First-principles data

Experiment gives C10H8N2S2 (P21/c) a volume of 10.94 Å³/atom (153 K, diffraction). We ran r2SCAN+rVV10 on C<sub>10</sub>H<sub>8</sub>N<sub>2</sub>S<sub>2</sub> in P2<sub>1</sub>/c, monoclinic and found that its cell volume per atom is 10.4 Å^3/atom.